Calculated properties

Crystal  Space group  Case  measured  Theory  Result
rhombohedral BaSnF6  R-3m, #166  under uniaxial strain of -1% in the [11-20] direction  -  DFT (r2SCAN)  energy relative to the unstrained cell 0.357 meV/atom; uniaxial stress, positive in tension -0.745 GPa
orthorhombic ScHf4Ti  Amm2, #38  under biaxial strain of +2.4% in the (100) plane  -  PET-OMat-S (machine-learned potential)  lowest optical phonon at the zone centre (negative if imaginary) 85.89 cm⁻¹
rhombohedral ordered YTe0.5S0.5  R3m, #160  -  -  DFT (r2SCAN)  lattice constant a 4.029 Å; lattice constant c 21.34 Å; density 5.603 g/cm³; mean distance to the nearest neighbour 2.835 Å
ScAlN2  R-3m  -1.6% uniaxial strain along [11-20]  -  DFT-LDA  calculated smallest direct gap 2.378 eV
triclinic CaIn2PbIBr5  P1, #1  -  -  DFT (PBEsol)  transverse speed of sound in a polycrystal 1.025 km/s; elastic Debye temperature 103.9 K
monoclinic BaSeI  C2/m, #12  -  -  r2SCANh  volume 40 Å³ per atom
trigonal MgCd3Hg2Te6  P3m1, #156  uniaxial ε_[1-100] = +3.6%, ε⊥ = 0  -  mTASK  calculated smallest direct gap 0.687 eV
rhombohedral Pb4CdSTe4  R-3m, #166  under biaxial strain of -1.6% in the (0001) plane  -  DD-r2SCANH  calculated band gap 0.7 eV
monoclinic Zn3In3AsP2Te3  Cm, #8  -  -  DFT (r2SCAN)  formation energy -0.5 eV per atom
Mo2WB6  R-3m  -  -  PET-OMat-S (machine-learned potential)  lowest optical phonon at the zone centre (negative if imaginary) 98.25 cm⁻¹
rhombohedral TlBiS2  R-3m, #166  under 0.5 GPa  TlBiS2 (R-3m) at ambient pressure: volume 26.59 Å³/atom (295 K, diffraction)  DFT (r2SCAN)  volume 27 Å³ per atom
hexagonal ordered Hf0.5Ti0.5Ni3  P-6m2, #187  -  -  DFT (r2SCAN)  calculated band gap 0.0 eV